DFT results

NaBaSF (space group P4/nmm) | r²SCAN | volume: 22.6 Å³ per atom
Sc<sub>2</sub>SnSe<sub>4</sub> (space group C2/m) | GGA-PBEsol (remark: doubtful: the gap is so narrow that the bands may be crossed or inverted) | calculated band gap: 0.04 eV
MgBe<sub>2</sub>ZnS<sub>4</sub> (space group P-42m), under biaxial strain of +2% in the (001) plane, other dimensions fixed | GW (G₀W₀@HSE06) | calculated band gap: 5.01 eV
Pd<sub>3</sub>Al<sub>2</sub> (space group I4/mmm) | PET-OMAD-S (machine-learned potential) (remark: without LO-TO splitting) | highest zone-center phonon: 302 cm⁻¹
rhombohedral LaGaO3 (space group R-3c) | MS0 | calculated band gap: 4.07 eV; vs experiment: LaGaO3 (Pnma): band gap = 4.4 eV
LaNiRuSn2 (space group I-4m2) | GGA-PBEsol | bulk modulus: 105 GPa
Pb<sub>4</sub>CGe<sub>3</sub> (space group P3m1) | HSE06 | density of states within about 0.2 eV of the Fermi level: 0.240 states/eV per atom
Ta<sub>4</sub>C<sub>3</sub>Si (space group Pmm2), keeping the Mo<sub>4</sub>C<sub>3</sub>Si lattice | HISS+SOC | calculated band gap: 0.00 eV
In<sub>4</sub>AlAs<sub>4</sub>Sb (space group R3m), [1-100], [11-20] shear strain component = +2.25% | GGA-PBEsol (remark: without LO-TO splitting) | highest zone-center phonon: 348 cm⁻¹
BaCdCO<sub>3</sub>F<sub>2</sub> (space group P6<sub>3</sub>/m) | SevenNet-0 (machine-learned potential) | shear modulus (Hill average): 19.96 GPa | Young's modulus (Hill average): 52.50 GPa | elastic constant C11: 95.44 GPa | elastic constant C12: 53.12 GPa | elastic constant C13: 23.41 GPa | elastic constant C33: 59.54 GPa
CsKSn<sub>2</sub>O<sub>3</sub> (space group C2) | r²SCAN | volume: 24.0 Å³ per atom
Gd<sub>3</sub>ScO (space group Pm-3m), pressure: 3 GPa | AM05+U (remark: not the ground state) | magnetic moment: 4.42 μB per atom
Rb<sub>2</sub>HfBrI<sub>5</sub> (space group I4mm) | PET-MAD-S 1.6 (machine-learned potential) | volume: 41.9 Å³ per atom
GaAl<sub>2</sub>Sb<sub>3</sub> (space group P3m1) | evGW0@r2SCAN | calculated band gap: 1.37 eV
titanium tritelluride (space group P2<sub>1</sub>/m), pressure: 8 GPa | LDA | volume: 23.0 Å³ per atom
TiRuRh2 (space group P4/mmm) | LAK | calculated band gap: 0.00 eV
InAl2P2As (space group I-4m2) | PET-OMat-S (machine-learned potential) | lowest optical phonon at the zone centre (negative if imaginary): 79.06 cm⁻¹ | mean lattice thermal conductivity at 300 K: 26.81 W/(m K) | lattice thermal conductivity across the c axis at 300 K: 31.55 W/(m K) | mean lattice thermal conductivity at 300 K with a single isotope of each element: 26.88 W/(m K)
NbMo (space group Cmmm) | r2SCAN-L | formation energy: -0.08 eV per atom
zinc-blende BP (space group F-43m) | RS-DDH | calculated smallest direct gap: 4.162 eV; vs experiment: BP (F-43m): smallest direct gap = 4.25 eV (film, photo- and electroreflectance)
MgCdSi<sub>2</sub>S<sub>6</sub> (space group R3) | mBEEF | formation energy: -0.70 eV per atom
AcHgO6I (space group P312), -1.5% biaxial strain in the (0001) plane | MACE-MPA-0 (machine-learned potential) | energy relative to the unstrained cell: 4.128 meV/atom | mean in-plane stress, positive in tension: -2.771 GPa
tungsten digermanide (space group I4/mmm) | r²SCAN | density: 12.10 g/cm³ | mean distance to the nearest neighbour: 2.670 Å | lattice constant a: 3.323 Å | lattice constant c: 8.181 Å | mean distance from the W site to its 10 nearest neighbours: 2.712 Å; vs experiment: density = 12.1 g/cm³ (MoSi2 type, X-ray density, Ge-rich limit of homogeneity range, X-ray powder diffraction), a = 3.32, c = 8.192 Å (β, C11b MoSi2-type, high-pressure synthesised phase)
AlHf<sub>2</sub>Ti (space group P4/mmm) | HSE06 | volume: 19.5 Å³ per atom
SnSiC (space group P-3m1), on the lattice of GeSiC | GGA-PBEsol | mean distance to the nearest neighbour: 1.920 Å | mean distance from the Sn site to its 3 nearest neighbours: 2.111 Å